Compound	Symmetry	System	experiment	Method	Remark	Result
B2PSb	R3m	-	-	DFT-PBEsol	-	theoretical band gap 0.27 eV
fcc Pd	-	(110) in-plane biaxial strain of +1.6%, no out-of-plane cell relaxation	unstrained Pd (Fm-3m): plasma energy = 6.5 eV (crystalline, Drude fit)	DFT (r2SCAN)	-	density of states within about 0.2 eV of the Fermi level 2.238 states/eV per atom; mean Fermi velocity 2.801 10⁵ m/s; Drude plasma energy (mean over directions) 7.083 eV; resistivity times mean free path, ρλ (mean over directions) 4.591 10⁻¹⁶ Ω m²; energy relative to the unstrained cell 9.145 meV/atom; mean in-plane stress, positive in tension 5.777 GPa
HfIn6	Fm-3m	-	-	WC	-	density of states within about 0.2 eV of the Fermi level 0.448 states/eV per atom
Pd2Si	Immm	-	-	hybrid DFT (HSE06)	-	lowest optical phonon at the zone centre (negative if imaginary) 94.37 cm⁻¹
Ba5SSe4	Immm	uniaxial [010] strain of +2.4%	-	optPBE-vdW	-	energy relative to the unstrained cell 4.768 meV/atom; uniaxial stress, positive in tension 1.721 GPa
Mg2HgSSe2	P3m1	-	-	DFT (r2SCAN)	-	density 4.655 g/cm³; mean distance to the nearest neighbour 2.548 Å; lattice constant a 4.195 Å; lattice constant c 10.28 Å; mean distance from the Mg site to its 4 nearest neighbours 2.549 Å
CaPb2Br5Cl	Cm	-	-	rVV10	-	shear modulus (Hill average) 8.96 GPa; Young's modulus (Hill average) 23.75 GPa; highest zone-centre vibration of the computed cell 229.6 cm⁻¹; energy of mixing from CaPb2Br6 and CaPb2Cl6 in the C2/m structure -4.110 meV/atom; Poisson's ratio (Hill average) 0.326; longitudinal speed of sound in a polycrystal 2.634 km/s
HfTi3C2N2	Pmmm	-	-	r2SCAN+SOC	-	energy of formation -1.50 eV per atom
SrMgAg2In2	P-3m1	-	-	PET-MAD-S 1.6 (machine-learned potential)	without LO-TO splitting	top optical phonon 175 cm⁻¹
GaAl3SbAs3	R3m	-	-	AM05	-	hole mass (harmonic mean over directions) 0.175 m_e
delafossite CuAlO2	R-3m	+1.5% biaxial strain in the (10-10) plane	-	hybrid DFT (HSE06)	-	theoretical smallest direct gap 4.007 eV
CaBiAsO6	P312	-0.5% biaxial strain parallel to (11-20)	-	MACE-MPA-0+D3(BJ) (machine-learned potential)	-	volume 13.2 Å³ per atom
Ca4SeS2Te	Pmmm	-	-	DFT-PBEsol	-	transverse speed of sound in a polycrystal 3.123 km/s; elastic Debye temperature 350.4 K
Y3ZnIn2Al3	P-62m	-	-	DFT (r2SCAN)	-	density of states within about 0.2 eV of the Fermi level 0.386 states/eV per atom
Al4NPAs2	P-42m	(001) in-plane biaxial strain of +2%, no out-of-plane cell relaxation	-	GFN1-xTB (tight binding)	-	lowest optical phonon at the zone centre (negative if imaginary) 83.62 cm⁻¹
GaSBr	C2/m	-	-	r2SCAN+rVV10	-	volume 25.8 Å³ per atom
Ba2ScSbO6	Fm-3m	+1.5% biaxial strain in the (001) plane	unstrained Ba2ScSbO6 (Fm-3m): band gap = 4.2 eV (powder, diffuse reflectance)	r2SCANh+SOC	-	theoretical smallest direct gap 4.992 eV
Ba2PbSrO4	Cmmm	-	-	MACE-MPA-0 (machine-learned potential)	-	bulk modulus 74 GPa
CaCu2Zn2B	P4/mmm	-	-	AM05	-	volume 14.6 Å³ per atom
defect chalcopyrite CdAl2S4	-	-	density = 3.06 g/cm³ (thiogallate), a = 5.564, c = 10.32 Å (thiogallate)	DFT-PBEsol	-	density 3.162 g/cm³; mean distance to the nearest neighbour 2.299 Å; lattice constant a 5.522 Å; lattice constant c 10.14 Å; mean distance from the Al site to its 4 nearest neighbours 2.263 Å
HfAu4	I4/m	-	-	DFT-PBEsol	-	density of states within about 0.2 eV of the Fermi level 0.283 states/eV per atom
Hg4SSeTe2	I-42m	uniaxial [110] strain of +2.4%	-	optB88-vdW	-	energy relative to the unstrained cell 1.924 meV/atom; uniaxial stress, positive in tension 0.795 GPa
Ge2Si	P3m1	-1.5% biaxial strain parallel to (0001)	-	DFT (r2SCAN)	-	lattice constant a 3.891 Å; lattice constant c 9.723 Å; density 4.516 g/cm³; mean distance to the nearest neighbour 2.391 Å; shortest distance from Si to its first shell of neighbours 2.386 Å; longest distance from Si to its first shell of neighbours 2.401 Å
Mg3Hf3NiPd5	Cmm2	pressurized to 8 GPa	-	DFT-PBEsol	without LO-TO splitting	top optical phonon 307 cm⁻¹
ferroelectric LiTaO3	R3c	at 10 GPa	LiTaO3 (R3c) at ambient pressure: band gap = 4.7 eV	hybrid DFT (HSE06)	-	theoretical band gap 5.68 eV
NbV2In	P4/mmm	-	-	MACE-MPA-0 (machine-learned potential)	-	volume 16.7 Å³ per atom
Sc3As2S	P-3m1	+1.2% biaxial strain in the (0001) plane	-	DFT (r2SCAN)	-	density of states within about 0.2 eV of the Fermi level 0.308 states/eV per atom; energy relative to the unstrained cell 3.166 meV/atom; mean in-plane stress, positive in tension 2.100 GPa
WMoS4	P-6m2	+3% biaxial strain parallel to (0001)	-	rev-vdW-DF2	-	energy relative to the unstrained cell 26.70 meV/atom; mean in-plane stress, positive in tension 7.580 GPa
GaB2As2Sb	P3m1	-	-	DFT (LDA)	-	energy of formation 0.13 eV per atom
V2WB6	R-3m	-	-	rMS-RPBEl	-	density of states within about 0.2 eV of the Fermi level 0.430 states/eV per atom
TaSe2H	Cm	-	-	HSE06+D3	-	lattice constant a 3.398 Å; lattice constant c 20.26 Å; density 8.361 g/cm³; mean distance to the nearest neighbour 2.291 Å; mean distance from Ta to its 3 nearest neighbours 1.962 Å
NiIn4	Pm-3m	-	-	r2SCAN-L	-	density of states within about 0.2 eV of the Fermi level 0.567 states/eV per atom